{"compound": "beta-LiAsSe2", "method": "r²SCAN", "volume [Å³ per atom]": 22.8, "experiment": "volume = 21.74 Å³/atom (100 K, diffraction)"}
{"compound": "CoGeMo2Se6", "space_group": "P1", "method": "r2SCAN+rVV10", "formation energy [eV per atom]": -0.54}
{"compound": "Mn2MoO6", "space_group": "P2/c", "method": "r2SCAN+U", "formation energy [eV per atom]": -1.97}
{"compound": "tetragonal CuSc2O4", "space_group": "I41/amd", "method": "r²SCAN", "remark": "the magnetic order is undecided", "largest atomic moment [μB]": 0.70, "magnetisation [T]": 0.00, "lead of parallel spins over the best other order [meV per magnetic atom]": 0.0}
{"compound": "cubic AlN (aluminum nitride)", "space_group": "Pa-3", "method": "r²SCAN", "bulk modulus [GPa]": 195, "experiment": "AlN (wurtzite, P63mc): bulk modulus = 210 GPa (300 K)"}
{"compound": "trigonal MgMnScO4", "space_group": "P31m", "method": "r2SCAN+U", "remark": "the magnetic order is undecided", "largest atomic moment [μB]": 3.24, "magnetisation [T]": 0.20}
{"compound": "cubic NaHgSb", "space_group": "F-43m", "method": "r2SCAN+rVV10", "formation energy [eV per atom]": -0.33}
{"compound": "Be10Si3O16", "space_group": "Pmn21", "method": "HSE06", "calculated least direct gap [eV]": 8.30}
{"compound": "infinite-layer CaCuO2", "system": "couplings: orders-hse06, transition: Néel, kelvin: 300", "method": "HSE06 fit to orders, Monte Carlo", "remark": "classical, and 931 K with the quantum factor", "Néel temperature by the fit to orders in HSE06 [K]": 310}
{"compound": "tetragonal Mn3Ge", "space_group": "I4/mmm", "method": "r²SCAN", "density [g/cm³]": 7.68, "energy above competing phases [meV/atom]": -3, "cohesive energy [eV/atom]": 3.55, "states at Fermi level [per eV per atom]": 0.48}
{"compound": "orthorhombic PmScSiO5", "space_group": "P212121", "method": "r²SCAN", "volume [Å³ per atom]": 12.3}
{"compound": "hexagonal Nb4VN6", "space_group": "P-6c2", "system": "double counting: fixed, bands: pbesol, kelvin: 600", "method": "PBEsol+DMFT at 600 K with a fixed double counting, paramagnetic", "paramagnet's gap by DMFT [eV]": 0.0, "mass enhancement by DMFT": 1.94, "electronic heat capacity coefficient γ by DMFT, per formula unit [mJ/(mol K²)]": 33.5, "paramagnet's largest lasting local moment along one axis by DMFT [μB]": 1.00, "largest instantaneous local moment along one axis by DMFT [μB]": 1.89}
{"compound": "rhombohedral InSbO3", "space_group": "R-3", "method": "r2SCAN+rVV10", "calculated band gap [eV]": 3.46}
{"compound": "cubic KPd6TiS8", "space_group": "Pm-3", "method": "r²SCAN", "density [g/cm³]": 5.60, "cohesive energy [eV/atom]": 4.07, "states at Fermi level [per eV per atom]": 0.417}
{"compound": "orthorhombic La5PtGa3P", "space_group": "Imm2", "method": "r²SCAN", "bulk modulus [GPa]": 62}
{"compound": "orthorhombic SrCa3Ti3VN8", "space_group": "Pmm2", "method": "r²SCAN", "bulk modulus [GPa]": 130}
{"compound": "cubic HgGa6SnAs8", "space_group": "F-43m", "method": "r2SCAN+rVV10", "volume [Å³ per atom]": 23.9}
{"compound": "hexagonal In9B", "space_group": "P63/mmc", "method": "r²SCAN", "density [g/cm³]": 6.52, "cohesive energy [eV/atom]": 2.65, "states at Fermi level [per eV per atom]": 0.39}
{"compound": "LaPO4", "space_group": "I41/a", "method": "r²SCAN", "density [g/cm³]": 5.23, "cohesive energy [eV/atom]": 6.35, "experiment": "LaPO4 (monazite, P21/c): density = 5.08 g/cm³ (calculated from cell)"}
{"compound": "hexagonal TiFePd6", "space_group": "P63/mmc", "method": "r²SCAN", "formation energy [eV per atom]": -0.39}
{"compound": "tetragonal MgV2Pd2(1 0 5) slab", "space_group": "I4/mmm", "method": "PBEsol", "work function [eV]": 4.52}
{"compound": "orthorhombic ZnGaSe2", "space_group": "Cmc21", "method": "r2SCAN+rVV10", "calculated least direct gap [eV]": 1.20}
{"compound": "Nb4P3", "space_group": "I-43d", "system": "(310) surface", "method": "r²SCAN", "surface energy [J/m²]": 1.64}
{"compound": "monoclinic Mn3Pd2Ga", "space_group": "C2/m", "method": "r²SCAN", "calculated band gap [eV]": 0.00}